First-principles data

When BaGa2O4 (space group Pmmn) (no spin) is calculated with r2SCAN meta-GGA, the volume per atom is 13.6 Å3/atom. When β-CdP2 (space group P43212) is calculated with r2SCAN meta-GGA, the volume per atom is 23.4 Å3/atom. Measurements on it find a volume of 23.04 Å³/atom (diffraction). We ran r2SCAN meta-GGA on LaIr7 (space group Fm-3m) and found that its volume per atom is 15.7 Å3/atom. When silver antimony diselenide (AgSbSe₂) (space group Pnma, orthorhombic) is calculated with r²SCAN+rVV10, the volume per atom is 26.5 Å3/atom. We ran r2SCAN meta-GGA on 211 MAX phase vanadium aluminium carbide and found that its volume per atom is 11.8 Å3/atom. We ran r²SCAN+rVV10 on PtBiS (space group P2₁3, cubic) and found that its volume per atom is 21.1 Å3/atom. We ran r²SCAN+rVV10 on BaMgNi (space group P21/m) and found that its volume per atom is 29.7 Å3/atom. When trilithium tantalate (Li₃TaO₄) (space group P2/c, monoclinic) is calculated with r²SCAN+rVV10, the volume per atom is 9.2 Å3/atom. In experiments on Li3TaO4 (C2/c), the volume is 9.39 Å³/atom (diffraction).